## hexagonal CoPd (P-6m2, no. 187)
PBEsol results
lattice constant a: 2.651 Å
lattice constant c: 4.208 Å
density: 10.72 g/cm³
mean distance to the nearest neighbour: 2.602 Å

## tetragonal LaYAu2Bi4 (P4mm, no. 99)
r2SCAN results
density of states within about 0.2 eV of the Fermi level: 0.380 states/eV per atom

## cubic perovskite cesium strontium trifluoride
r2SCAN+D3(BJ) results
mean electron effective mass: 0.46 electron masses

## rhombohedral LaBiAl2O6 (R3, no. 146)
PBEsol0 results
computed band gap: 5.06 eV

## monoclinic GeZrO4 (P21/m, no. 11), +2% [010] uniaxial strain, lateral dimensions fixed
PBE results
mean distance to the nearest neighbour: 1.858 Å
shortest distance from Zr to its first shell of neighbours: 1.935 Å
longest distance from Zr to its first shell of neighbours: 2.220 Å

## Cd2Zn3Se5 (R3m)
LDA results
formation energy: -0.60 eV per atom

## BiTeI (bismuth tellurium iodide), 2D sheet, biaxial in-plane strain ε = +2%
PBE+rVV10L results
energy relative to the unstrained cell: 4.680 meV/atom
mean in-plane stress, positive in tension: 0.659 N/m

## GeSi2O6 (C2), +0.5% uniaxial strain along [010]
LDA results
computed smallest direct gap: 5.362 eV

## tetragonal Bi2O2Se (bismuth oxyselenide) (I4/mmm, no. 139)
PBEsol results
computed smallest direct gap: 1.256 eV

## 6H-carborundum, initial structure: P63mc
r2SCAN results
energy relative to the R3m structure: -0.72 meV/atom

## triclinic SrCo2P2O8 (P-1, no. 2)
PBE+U results
formation energy: -2.59 eV per atom

## rhombohedral TiSiC2 (R3m, no. 160)
r2SCAN results
elastic constant C13: 99.04 GPa
elastic constant C33: 386.7 GPa
elastic constant C44: 35.97 GPa
Poisson's ratio (Hill average): 0.321

## monoclinic Sr2HfSnO6 (C2/m, no. 12)
PBE results
density: 6.829 g/cm³
mean distance to the nearest neighbour: 2.171 Å
lattice constant a: 10.03 Å
lattice constant b: 5.807 Å
lattice constant c: 5.826 Å
β of the conventional cell: 125.5 °

## chalcopyrite copper thiogallate, starting from the monoclinic Cc structure
PBE results
volume: 19.2 Å³ per atom
lab value: volume = 18.72 Å³/atom (diffraction)

## tetragonal TiO2 (titanium(IV) oxide) (P42/nmc, no. 137)
GW (G0W0 from PBEsol) results
computed band gap: 3.88 eV
lab value: TiO2 (phase not stated): band gap = 3.2 eV (bulk)

## orthorhombic TiNiSi4 (F222, no. 22)
WC results
density of states within about 0.2 eV of the Fermi level: 0.602 states/eV per atom

## orthorhombic Li2PbO2 (P212121, no. 19)
PBEsol results
formation energy: -1.50 eV per atom

## HP3-silicon(IV) sulfide
GW (G0W0 from PBE) results
computed band gap: 4.07 eV

## monoclinic CoNiAl2 (P2/m, no. 10)
PBEsol results
formation energy: -0.32 eV per atom

## trigonal K3BrI2 (P-3m1, no. 164)
HSE06 results
computed band gap: 4.52 eV

## orthorhombic Mn2NiMgAl4 (Pmmm, no. 47)
LDA results
density of states within about 0.2 eV of the Fermi level: 0.496 states/eV per atom
spin polarisation near the Fermi level: 12.92 %
largest spin moment on one atom: 2.852 μB

## rhombohedral ordered AlAs0.5Sb0.5 (R3m, no. 160), (11-20) plane strained biaxially by +2%, remaining dimensions unchanged
PBE0 results
computed smallest direct gap: 1.456 eV

## rhombohedral ordered Cd0.2Zn0.8Se (R3m, no. 160)
PBEsol results
hole mass (harmonic mean over directions): 0.273 m_e

## monoclinic Au3InSn (P2/m, no. 10)
PBEsol results
volume: 21.2 Å³ per atom

## WMoSeSTe2 (P3m1), +1.6% uniaxial strain along [11-20]
rev-vdW-DF2 results
volume: 22.2 Å³ per atom

## trigonal WSSe (P-3m1, no. 164), uniaxial strain ∥ [11-20]: +0.75%
PBE+D3(BJ) results
lowest optical phonon at the zone centre (negative if imaginary): 27.51 cm⁻¹
mean electronic relative permittivity: 12.41
long-wavelength refractive index (mean over directions): 3.523

## orthorhombic WSnO4 (Pnna, no. 52), +2.4% biaxial strain parallel to (010)
PBEsol results
remark: doubtful
hole mass (harmonic mean over directions): 2.538 m_e

## tetragonal Pb2SiO4 (dilead silicate) (I4/mmm, no. 139)
GW (G0W0 from PBE) results
computed band gap: 1.82 eV

## tetragonal ordered Cd0.5Hg0.5Te (P4/mmm, no. 123)
PET-OMat-S (machine-learned potential) results
volume: 28.9 Å³ per atom

## monoclinic Ag5CuGe2 (Pm, no. 6), lattice fixed to that of Ag5CuSn2
LAK results
remark: doubtful: the k-mesh, or the interpolation on it, may be too coarse
density of states within about 0.2 eV of the Fermi level: 0.279 states/eV per atom

## trigonal Pt2Pd3Ge2Sn3 (P3m1, no. 156), P = 4 GPa
r2SCAN results
change in volume: -3.713 %

## tetragonal BaSr2Ru3O9 (P4/mmm, no. 123)
PBEsol results
density of states within about 0.4 eV of the Fermi level: 0.565 states/eV per atom
spin polarisation near the Fermi level: -1.66 %
largest spin moment on one atom: 1.049 μB